Simulation summary

crystal  symmetry  case  method  remark  calculated electronic band gap [eV]  experimental value
L12 FePt3  Pm-3m  -  DFT-HSE06  not the ground state  0.00  -
monoclinic ZnHg2CdTe4  No. 6  -  HISS  -  1.14  -
rhombohedral Zn3CdSeTe3  No. 160  -  HISS  -  2.15  -
tetragonal Cr2Ba2OSe2F2  No. 139  -  DFT-HSE06  not the ground state; doubtful  1.14  -
orthorhombic GaBNSb  No. 26  -  BEEF-vdW  -  0.00  -
Ga3Al2Bi3Sb2  C2  +1.6% biaxial strain in the (001) plane  sX-LDA  -  0.00  -
tetragonal CuMoZrHf  No. 99  -  vdW-DF3-opt2  -  0.00  -
tetragonal Ga3BP4  No. 115  -  DFT (LDA)  -  0.44  -
tetragonal GaIn2P2Sb  No. 119  -  DFT (LDA)  -  0.00  -
monoclinic Bi2YLa  No. 12  -  HISS  -  0.00  -
Al4PAs2Sb  P-42m  -1.2% uniaxial strain along [110]  DFT-HSE06  -  1.26  -
Al2Ga2N3As  P3m1  -  DFT-r2SCAN  -  0.00  -
HfTiTe4  P2/m  at 3 GPa  HSE06+D3(BJ)  -  0.00  -
monoclinic Ge3Sn3Se2Te4  No. 12  -  DFT-HSE06  -  0.30  -
hexagonal Hf2S (dihafnium sulfide)  No. 194  -  HSE12  -  0.00  -
trigonal Pt3HfS8  No. 164  -  DFT-PBEsol  -  0.28  -
monoclinic Ga2InBSb4  No. 6  -  revTPSS  -  0.00  -
trigonal ordered KSe0.75S0.25  No. 156  -  DFT-HSE06  -  2.08  -
tetragonal LiRbTeO4  No. 82  -  DFT-HSE06  -  4.94  -
monoclinic CdZn2Mg2O5  No. 8  -  DFT-HSE06  -  2.61  -
wolframite-type GaTaO4  P2/c  -  DFT-HSE06  -  5.17  band gap 4.61 eV (powder, diffuse reflectance)
CsRbK2Au2Sb2  Pm  -1.5% biaxial strain in the (001) plane, other dimensions held  PBE0  -  2.21  -
orthorhombic VCsTe3  No. 20  on the lattice of CsVSe3  DFT-HSE06  -  0.00  -
2H-silver aluminium oxide  -  +2% biaxial strain in the (0001) plane  DFT-HSE06  -  2.90  unstrained AgAlO2 (β, cristobalite type): band gap 2.83 eV
rhombohedral AlYLu2O6  No. 148  on the lattice of La2YAlO6  DFT-r2SCAN  -  4.29  -
orthorhombic ordered GaP0.5Sb0.5  No. 26  -  DD-RSH-CAM  -  0.83  -
tetragonal ordered Ga0.5Al0.5N  No. 122  -1.5% biaxial strain in the (001) plane  DD-r²SCANH  -  4.97  -
rhombohedral ZnK2RbCsSb2  No. 160  -  M05-2X  -  3.13  -
chalcopyrite copper aluminum selenide  -  +2% biaxial strain in the (100) plane, other dimensions held  DFT-HSE06  -  2.11  unstrained CuAlSe2 (chalcopyrite, I-42d): band gap 2.65 eV (110 K)
wurtzite AlN  P63mc  +1.5% shear strain between [0001] and [1-100]  r²SCANh  -  5.70  unstrained AlN (wurtzite, P63mc): band gap 6.2 eV (300 K, direct)
trigonal TiAgKF6  No. 149  -  DD-RSH-CAM  -  8.99  -
BiZnAsO  R-3m  -  DFT-PBEsol  doubtful: the gap is so narrow that the bands may be crossed or inverted  0.07  -